DFT results

With DFT-PBE, we obtain for PtAuSn$_{2}$ in P$\bar{3}$m1, #164 a formation enthalpy of -0.4 eV/atom.
Calculations on SnGe$_{6}$Pb in P3m1, #156 with SevenNet-0 (machine-learned potential) yield a lowest zone-center optical phonon frequency (negative if imaginary) of 22.13 cm^-1.
Calculations on FePSe$_{3}$ in R$\bar{3}$, #148 with DFT (LDA) (remark: doubtful) yield a mean density of states in a window of roughly ±0.2 eV centred on E$_{F}$ of 0.582 states/eV per atom.
With DFT (LDA), we obtain for CoNi$_{2}$ in P$\bar{3}$m1, #164 (+2.25% shear strain between [1-100] and [0001]) a mean density of states in a window of roughly ±0.2 eV centred on E$_{F}$ of 1.195 states/eV per atom, an average band velocity magnitude at E$_{F}$ of 3.068 10⁵ m/s, a spin polarization near E$_{F}$ of -74.26 % and a maximum site-projected spin moment of 1.756 μ_B.
Calculations on Al5GaN6 in P31m with DFT-r2SCAN (remark: without LO-TO splitting) yield a highest Γ-point phonon frequency of 737 cm^-1.
With DFT-r2SCAN, we obtain for MgSr$_{2}$TeO$_{6}$ in P4/mmm, #123 (at 6 GPa) a calculated energy band gap of 0.0 eV.
With HSE06@PBE, we obtain for NaLiBi$_{2}$O$_{6}$ in R3, #146 (on the lattice of NaLiNb2O6) a calculated energy band gap of 1.8 eV.
Calculations on CsPbClBr$_{2}$ in P4/mmm, #123 with DFT (LDA) yield an orientationally averaged effective hole mass (harmonic average) of 0.116 m0.
With DFT-PBEsol, we obtain for Ge2ZrSnO6 in R3m an orientationally averaged effective hole mass (harmonic average) of 1.988 m0.
Calculations on CaY2CrO6 in R-3 (-2% biaxial strain in the (0001) plane) with AM05 yield a mean density of states in a window of roughly ±0.2 eV centred on E$_{F}$ of 0.562 states/eV per atom, a spin polarization near E$_{F}$ of 100 % and a maximum site-projected spin moment of 1.898 μ_B.
With PBE+D3(BJ), we obtain for AlGa$_{3}$N$_{4}$ in Pmm2, #25 a formation enthalpy of -0.4 eV/atom.
With DFT-PBEsol, we obtain for Ag4SnSe2S2 in P-421m (remark: doubtful) a mean density of states in a window of roughly ±0.4 eV centred on E$_{F}$ of 0.103 states/eV per atom.
In the lab, unstrained SnO2 (rutile (cassiterite), P42/mnm) shows a highest zone-centre phonon of 773 cm⁻¹ (Raman). With rigid-ion Morse (force field), we obtain for rutile tin(IV) oxide in P4$_{2}$/mnm, #136 (+0.8% biaxial strain in the (001) plane) (remark: without LO-TO splitting) a highest Γ-point phonon frequency of 839 cm^-1.
Calculations on Sr2SnFeO6 in Fm-3m with DFT-r2SCAN (remark: doubtful) yield a mean density of states in a window of roughly ±0.2 eV centred on E$_{F}$ of 0.137 states/eV per atom, a spin polarization near E$_{F}$ of 100 % and a maximum site-projected spin moment of 3.481 μ_B.
With DFT-r2SCAN, we obtain for Lu3Si2F in P-4m2 a mean density of states in a window of roughly ±0.2 eV centred on E$_{F}$ of 0.801 states/eV per atom.
Calculations on a 2D slab of InTe (indium(II) telluride) (-2% biaxial strain in its plane) with DFT-PBE yield a lowest zone-center optical phonon frequency (negative if imaginary) of 31.14 cm^-1.
With DFT-PBE, we obtain for Sr$_{3}$HfMn$_{2}$O$_{9}$ in P4/mmm, #123 (remark: not the ground state) a crystal density of 6.207 g/cm^3, a nearest-neighbor distance averaged over all atoms of 2.095 angstrom, a lattice constant a of 3.989 angstrom, a lattice constant c of 11.69 angstrom and an average Mn-site bond length (6 nearest neighbors) of 1.954 angstrom.
With DFT (LDA), we obtain for GeSi3C4 in R3m (remark: doubtful: it includes the strain energy of another functional's geometry) a formation enthalpy of 0.6 eV/atom.
With DFT-PBEsol, we obtain for TiRuO$_{4}$ in P2$_{1}$/c, #14 (at 5 GPa) a net spin moment of 0.1 Bohr magnetons per atom.
With HSE06@PBE, we obtain for Na$_{6}$O$_{2}$ClI in P4/mmm, #123 a calculated smallest direct gap of 3.467 eV.
Calculations on BaAgAs in P6$_{3}$/mmc, #194 (on the lattice of SrAgAs) with DFT-PBE yield a nearest-neighbor distance averaged over all atoms of 2.887 angstrom and an average Ba-site bond length (12 nearest neighbors) of 3.383 angstrom.
With DFT-PBEsol, we obtain for Pt$_{3}$NiAl$_{4}$ in R3, #146 (+1% biaxial strain in the (0001) plane, other dimensions held) a lowest zone-center optical phonon frequency (negative if imaginary) of 92.99 cm^-1.
Calculations on Nb$_{4}$InC$_{3}$ in P6$_{3}$/mmc, #194 (+1.6% uniaxial strain along [0001]) with DFT-PBEsol yield an average transverse strain of -0.337 %.
With DFT-PBEsol, we obtain for NaLiSc2Te4 in P4/mmm a calculated energy band gap of 0.0 eV.